formula  symmetry  system  functional  remark  result  observed
sodium iron niobium oxide (NaFeNb<sub>2</sub>O<sub>6</sub>)  P4/mmm  -  PBE  -  mean density of states in a window of roughly ±0.2 eV centred on E<sub>F</sub> 0.593 states/eV per atom; spin polarization near the Fermi level -73.37 %; maximum site-projected spin moment 3.250 Bohr magnetons  -
ordered Cd<sub>0.75</sub>Zn<sub>0.25</sub>Te<sub>0.5</sub>Se<sub>0.5</sub>  Amm2  uniaxial strain ε = -3.6% along [001]  r²SCAN  -  longest center-to-vertex distance in the Cd coordination polyhedron 2.804 Å; average lateral strain 1.470 %  -
zirconium tin telluride (ZrSnTe<sub>4</sub>)  P-3m1  -  LDA  -  mean density of states in a window of roughly ±0.2 eV centred on E<sub>F</sub> 0.367 states/eV per atom  -
MnNbPSb  P3m1  at 2 GPa  MACE-MPA-0 (machine-learned potential)  -  V/N 16.7 Å^3/atom  -
cobalt rhodite (CoRh<sub>2</sub>O<sub>4</sub>)  Fd-3m  -2% (001) biaxial strain  r²SCAN  doubtful  orientationally averaged effective hole mass (harmonic average) 1.233 m_e; total energy per atom referenced to zero strain 7.419 meV/atom  -
PZO (PbZrO<sub>3</sub>)  P4mm  keeping the PbTiO<sub>3</sub> lattice  PBEsol  -  mean nearest-neighbour distance 2.066 Å; avg. NN distance at the Zr site (5 neighbors) 1.982 Å  -
Pb<sub>6</sub>SeS<sub>2</sub>Te<sub>3</sub>  P31m  -  r²SCAN  -  V/N 39.2 Å^3/atom  -
ordered CaZr<sub>0.5</sub>Ti<sub>0.5</sub>O<sub>3</sub>  Pmm2  -  PBE  doubtful  lattice parameter c 4.532 Å  -
Ag5Cr2Ni5O12  C2  -  PBE+U  -  maximum site-projected spin moment 2.970 Bohr magnetons  -
Si<sub>3</sub>GeSn<sub>2</sub>  Imm2  uniaxial strain ε = -2% along [010]  PET-OMat-S (machine-learned potential)  -  V/N 25.4 Å^3/atom  -
ordered Hf<sub>0.5</sub>Zr<sub>0.5</sub>O<sub>2</sub>  P-4m2  -  AM05  -  V/N 11.0 Å^3/atom  -
alpha-silicon nitride  -  (0001)-plane biaxial strain: -2.25%, cell clamped out of plane  HSE06@PBE  -  calculated bandgap 6.44 eV  unstrained Si3N4 (P31c): optical gap 5.6 eV (powder, diffuse reflectance edge)
barium copper cobalt arsenide (BaCuCoAs<sub>2</sub>)  F222  -  PBEsol  -  mean density of states in a window of roughly ±0.4 eV centred on E<sub>F</sub> 0.786 states/eV per atom; maximum site-projected spin moment 0.725 Bohr magnetons  -
BaSrHf2O6  P4/mmm  -1% biaxial strain in the (100) plane  PBEsol  doubtful  orientationally averaged effective hole mass (harmonic average) 1.181 m_e  -
TeMoO6  P21/m  on the lattice of WMoO6  r²SCAN  doubtful  mean density of states in a window of roughly ±0.4 eV centred on E<sub>F</sub> 0.135 states/eV per atom  -
cadmium bromide (CdBr<sub>2</sub>)  -  nanosheet  PBE  -  conduction band minimum below the vacuum level 4.10 eV  -
Pt-Ag-Ru compound PtAgRu<sub>3</sub>  R3m  -  PET-OMAD-S (machine-learned potential)  -  bulk modulus 240 GPa  -
In3Ga3WO12  R3  -  PBE  -  calculated lowest direct bandgap 2.088 eV  -
ordered In<sub>0.75</sub>Ga<sub>0.25</sub>N  Cm  -  PET-OMat-S (machine-learned potential)  -  ΔE<sub>f</sub> -0.07 eV atom⁻¹  -
Hf<sub>4</sub>Zr<sub>4</sub>C<sub>3</sub>N<sub>5</sub>  Cm  -  r2SCAN+SOC  doubtful: it includes the strain energy of another functional's geometry  ΔE<sub>f</sub> -1.66 eV atom⁻¹  -
MoSn<sub>2</sub>S<sub>2</sub>Se<sub>4</sub>  P-3m1  at a pressure of 1.5 GPa  PBE  -  mean density of states in a window of roughly ±0.2 eV centred on E<sub>F</sub> 0.205 states/eV per atom  -
copper aluminum ditelluride (CuAlTe<sub>2</sub>)  P3m1  -2% (0001) biaxial strain  PBEsol  -  lowest zone-centre optic mode frequency (negative when imaginary) 34.02 1/cm  -
ordered In<sub>0.5</sub>Ga<sub>0.5</sub>P<sub>0.5</sub>As<sub>0.5</sub>  R3m  -  PBEsol  -  lowest zone-centre optic mode frequency (negative when imaginary) 52.60 1/cm  -
TaNb2N3  C2/m  at 7.5 GPa  PBE  -  V/N 10.6 Å^3/atom  -
Cd2SSe  P3m1  +1% uniaxial strain along [11-20]  PBEsol  -  average lateral strain -0.366 %  -
gallium aluminum antimonide (Ga<sub>5</sub>AlSb<sub>6</sub>)  P3m1  -1.5% (11-20) biaxial strain  r²SCAN  -  cell length a 4.308 Å; lattice parameter c 20.90 Å; crystal density 5.404 g/cm³; mean nearest-neighbour distance 2.627 Å; minimum distance from Ga to its nearest neighbors 2.623 Å; longest center-to-vertex distance in the Ga coordination polyhedron 2.652 Å  -
Zn2VAsO7  C2/m  C2/m order with 100% unlike pairs  PBE0  -  calculated bandgap 4.86 eV  -
ordered WSe<sub>0.75</sub>Te<sub>1.25</sub>  Pm  +1.5% (001) biaxial strain  r2SCAN+D3(BJ)  -  mean density of states in a window of roughly ±0.4 eV centred on E<sub>F</sub> 0.232 states/eV per atom; total energy per atom referenced to zero strain 6.457 meV/atom; average in-plane stress (σ<sub>xx</sub> + σ<sub>yy</sub>)/2 (tensile > 0) 2.811 GPa  -
MgHg<sub>2</sub>PAs  P3m1  -  LDA  -  lowest zone-centre optic mode frequency (negative when imaginary) 47.79 1/cm  -
sodium vanadium oxide (NaV<sub>4</sub>O<sub>10</sub>)  C2/m  -  PBE+U  -  ΔE<sub>f</sub> -2.33 eV atom⁻¹  -
ordered Sc<sub>0.5</sub>In<sub>0.5</sub>N  R-3m  -  LDA  -  effective mass of electrons 0.70 m_e  -
Cs3BrI2  P4/mmm  +1.5% biaxial strain in the (001) plane, other dimensions held  LAK  -  calculated lowest direct bandgap 4.615 eV  -